Simulation summary

HfNi2Si2 in I4/mmm was studied in PBEsol (remark: without LO-TO splitting), where its highest zone-center phonon equals 522 cm-1.
rock-salt MgS in Fm-3m was studied in PBEsol (remark: without LO-TO splitting), where its highest zone-center phonon equals 246 cm-1. When it is measured, the highest zone-centre phonon is 240 cm⁻¹ (infrared spectroscopy).
L12 ZrIr3 in Pm-3m was studied in PET-OMAD-S (machine-learned potential) (remark: without LO-TO splitting), where its highest zone-center phonon equals 209 cm-1.
NbCu2Al in Fm-3m was studied in PBEsol (remark: without LO-TO splitting), where its highest zone-center phonon equals 271 cm-1.
W3Ni in Pm-3m was studied in PET-OMAD-S (machine-learned potential) (remark: without LO-TO splitting), where its highest zone-center phonon equals 208 cm-1.
Within PET-MAD-S 1.6 (machine-learned potential), Nb2TaCN2 in P3m1 (remark: without LO-TO splitting) is found to have a highest zone-center phonon of 716 cm-1.
wurtzite MgTe in P63mc was studied in PBEsol (remark: without LO-TO splitting), where its highest zone-center phonon equals 261 cm-1.
fluorite-type PtGa2 in Fm-3m was studied in r2SCAN (remark: without LO-TO splitting), where its highest zone-center phonon equals 167 cm-1.
Within PBEsol, Al4AsBi3 in P-4m2 (remark: without LO-TO splitting) is found to have a highest zone-center phonon of 321 cm-1.
MoVC in P3m1 was studied in r2SCAN (remark: without LO-TO splitting), where its highest zone-center phonon equals 660 cm-1.
hexagonal Li3P in P63/mmc (+1% biaxial strain in the (0001) plane) was studied in PBEsol+D3 (remark: without LO-TO splitting), where its highest zone-center phonon equals 508 cm-1.
AlBNAs in R3m (ε_biax = +0.8% in the (10-10) plane) was studied in PBEsol (remark: without LO-TO splitting), where its highest zone-center phonon equals 854 cm-1.
MgCdSe2 in R3m was studied in PBE (remark: without LO-TO splitting), where its highest zone-center phonon equals 270 cm-1.
cuprite (Cu2O) (under 5 GPa) was studied in PBEsol (remark: without LO-TO splitting), where its highest zone-center phonon equals 693 cm-1. Experimentally, Cu2O (Pn-3m) at ambient pressure has a highest zone-centre phonon of 79 meV (Γ4- (Γ15-) mode).
Within PBEsol, GaAl2PAs2 in P3m1 (remark: without LO-TO splitting) is found to have a highest zone-center phonon of 420 cm-1.
NiSn2 in P-3m1 was studied in PBEsol (remark: without LO-TO splitting), where its highest zone-center phonon equals 205 cm-1.
Al2PAs in R-3m was studied in PBEsol (remark: without LO-TO splitting), where its highest zone-center phonon equals 323 cm-1.
Within SevenNet-l3i5 (machine-learned potential), Mo2NbCN2 in I4mm (remark: doubtful: it relaxed to a cell whose proportions differ from the given one's by over 8%; without LO-TO splitting) is found to have a highest zone-center phonon of 691 cm-1.
Within PBEsol, TaNbN in P4/nmm (remark: without LO-TO splitting) is found to have a highest zone-center phonon of 592 cm-1.
Within r2SCAN, B1 ScN (ε_biax = +1.5% in the (001) plane) (remark: without LO-TO splitting) is found to have a highest zone-center phonon of 331 cm-1. Measurements on ScN (Fm-3m) find a highest zone-centre phonon of 340.7 cm⁻¹ (film, spectroscopic ellipsometry).
cubic ReO3 in Pm-3m (under 20 GPa) was studied in PBE (remark: without LO-TO splitting), where its highest zone-center phonon equals 839 cm-1.
Si2GeSn in Pmm2 was studied in PBEsol (remark: without LO-TO splitting), where its highest zone-center phonon equals 447 cm-1.
ScB2C2 in P4/mbm was studied in LDA (remark: without LO-TO splitting), where its highest zone-center phonon equals 1445 cm-1.
B1 NbC ([110] axis strained uniaxially by +2.4%) was studied in PET-OMAD-S (machine-learned potential) (remark: without LO-TO splitting), where its highest zone-center phonon equals 532 cm-1. In experiments on unstrained NbC (Fm-3m), the zone-centre TO phonon is 567 cm⁻¹ (zone-centre optical mode, TO and LO not distinguished).
Within PET-MAD-S 1.6 (machine-learned potential), WMoCSi in P3m1 (remark: without LO-TO splitting) is found to have a highest zone-center phonon of 641 cm-1.
RuRh in R-3m was studied in MACE-MPA-0 (machine-learned potential) (remark: without LO-TO splitting), where its highest zone-center phonon equals 182 cm-1.
Within SevenNet-0 (machine-learned potential), L1₁-ordered PtCu ([0001] axis strained uniaxially by +1.5%) (remark: without LO-TO splitting) is found to have a highest zone-center phonon of 226 cm-1.
Within PBEsol, Ru3Rh in P-6m2 (remark: without LO-TO splitting) is found to have a highest zone-center phonon of 269 cm-1.
CaGaGeH in P3m1 was studied in PBEsol (remark: without LO-TO splitting), where its highest zone-center phonon equals 1187 cm-1.
rock-salt CsBr was studied in PBEsol (remark: without LO-TO splitting), where its highest zone-center phonon equals 72 cm-1. Experiment gives CsBr (Pm-3m) a highest zone-centre phonon of 76.39 cm⁻¹ (measured phonon dispersion).
SiSn in R-3m was studied in PBEsol (remark: without LO-TO splitting), where its highest zone-center phonon equals 381 cm-1.
TaWMoIr in F-43m was studied in PBEsol (remark: without LO-TO splitting), where its highest zone-center phonon equals 215 cm-1.